crystal; space group; case; method; remark; result; experimental value
Rb₅Hg₃; P3m1; using the Rb₅Ag₃ cell parameters; DFT-PBE; -; calculated E_gap 0.00 eV; -
MnFeCo2Ni4; Pmm2; +1.5% biaxial strain in the (001) plane; DFT-PBEsol; -; magnetic moment 1.33 μB/atom; -
FeCdIn₈; C222; sheared by +5.4% between the [010] and [100] axes; MACE-MPA-0 (machine-learned potential); -; "energy difference ΔE with respect to the unstrained lattice 0.910 meV/atom; shear stress component 0.194 GPa"; -
PtRhNiAl₃; P3m1; -; vdW-DF-C09; -; electronic density of states near the Fermi level (within about 0.2 eV) 0.514 states/eV per atom; -
ordered AuMnAs₀.₅Sb₀.₅; P4mm; -; DFT (r2SCAN); -; magnetic moment 0.03 μB/atom; -
Ta3VO10; Pmm2; on the lattice of Ta3NbO10; DFT-PBE; -; "mean nearest-neighbour (NN) spacing 1.901 Å; mean V-site bond distance (CN = 5) 1.911 Å"; -
3C-silver; -; -; DFT (LDA); -; atomic volume 16.3 Å3/atom; volume 17.06 Å³/atom (diffraction)
AgAl₅Se₈; F4̄3m; -; mBJ; -; effective mass of electrons 0.16 m₀; -
CoAuSi₂; Pmn2₁; -; DFT-PBE; -; E_form -0.13 eV per atom; -
Zn2NBr; -; sheet; DFT-PBE; -; calculated E_gap 0.61 eV; -
BaPbZr2O6; Pmm2; -; DFT (LDA); -; "unit cell dimension a 4.129 Å; lattice parameter b 8.250 Å; unit-cell parameter c 4.164 Å; density 7.291 g/cc; mean nearest-neighbour (NN) spacing 2.163 Å; shortest O–X distance (X in the first shell) 2.001 Å"; -
ordered NbAs₀.₂₅P₀.₇₅; C2; uniaxial [010] strain of -2.4%; DFT-PBE; -; atomic volume 16.2 Å3/atom; -
ordered Sc₀.₄In₀.₂Al₀.₄N; C2/m; -; DFT-PBEsol; -; "unit cell dimension a 10.12 Å; lattice parameter b 3.101 Å; unit-cell parameter c 7.606 Å; density 5.258 g/cc; mean nearest-neighbour (NN) spacing 2.100 Å; lattice parameter β (conventional cell) 119.5 degrees"; -
ordered W₀.₅Mo₀.₅O₃; Fm3̄m; (001)-plane biaxial strain: +2.4%; DFT-PBEsol; -; atomic volume 14.3 Å3/atom; -
Ti₂CSn MAX phase; P6₃/mmc; -; DFT (LDA); -; electronic density of states near the Fermi level (within about 0.2 eV) 0.444 states/eV per atom; -
TiTa; Cmmm; (001)-plane biaxial strain: +3%; EAM (force field); -; "energy difference ΔE with respect to the unstrained lattice 23.62 meV/atom; mean in-plane stress (negative in compression) 6.686 GPa"; -
scandium niobate (ScNbO₄); P2₁; using the AlNbO₄ cell parameters; DFT (r2SCAN); -; effective mass of electrons 1.81 m₀; -
LiCu₂F₅; Cmcm; uniaxial [001] strain of +1.2%; DFT-PBEsol; -; "unit cell dimension a 3.819 Å; lattice parameter b 10.27 Å; unit-cell parameter c 9.839 Å; density 3.944 g/cc; mean nearest-neighbour (NN) spacing 1.915 Å; shortest F–X distance (X in the first shell) 1.885 Å"; -
Ge₆SSe₅; C2/m; -; PET-OMat-S (machine-learned potential); -; E_form -0.20 eV per atom; -
Zn₂PBr; -; 2D sheet, uniaxially strained by +1.5% along a shortest lattice vector; HSE06@PBE; -; calculated E_gap 1.17 eV; -
LaPdGa₂; Cmmm; uniaxial [001] strain of -3%; DFT-PBE; -; "electronic density of states near the Fermi level (within about 0.2 eV) 0.659 states/eV per atom; energy difference ΔE with respect to the unstrained lattice 5.852 meV/atom; applied uniaxial stress (σ > 0 for tension) -2.187 GPa"; -
HfTi2VO8; Cmmm; -1.6% biaxial strain in the (010) plane; DFT (LDA); -; "distance from V to its farthest first-shell neighbor 1.954 Å; strain perpendicular to the (010) plane 0.557 %"; -
Pb₂FeNb₆O₁₈; R3; -; PBE+U; -; E_form -2.72 eV per atom; -
ordered Mg₀.₅Cd₀.₅Te; P3m1; -; PET-OMAD-S (machine-learned potential); -; atomic volume 33.8 Å3/atom; -
3R-WS2; R3m; +0.8% uniaxial strain along [11-20]; HSE06@PBE; -; calculated direct gap E_g,dir 2.396 eV; unstrained WS2 (3R, R3m): smallest direct gap 2.06 eV (77 K, A exciton transition energy, exciton binding not added)
SnSSe; -; 2D sheet, uniaxially strained in-plane by +2.25%, normal to a shortest lattice vector; rev-vdW-DF2; -; "directionally averaged hole effective mass (harmonic mean) 0.380 m₀; energy difference ΔE with respect to the unstrained lattice 3.795 meV/atom; uniaxial stress (tension positive) 1.278 N/m"; -
disilicon dinitride oxide (Si₂N₂O); Cmc2₁; -; DFT-PBEsol; -; effective mass of electrons 0.46 m₀; -
full-Heusler NbFe₂Al; -; -; DFT-PBE; without LO-TO splitting; maximum zone-center phonon frequency (no LO-TO splitting) 333 cm^-1; -
ordered InSe₀.₇₅S₀.₂₅; P3m1; (0001)-plane biaxial strain: +2.4%; PBE+D3(BJ); -; atomic volume 29.3 Å3/atom; -
LaAlInN₃; P3m1; -; DFT-PBEsol; -; calculated E_gap 0.52 eV; -
WZ indium phosphide; -; -; DFT (LDA); -; "stiffness matrix element C33 138.1 GPa; stiffness matrix element C44 27.60 GPa"; -
Lu2HfSiO7; Cm; -; DFT-PBEsol; -; E_form -3.32 eV per atom; -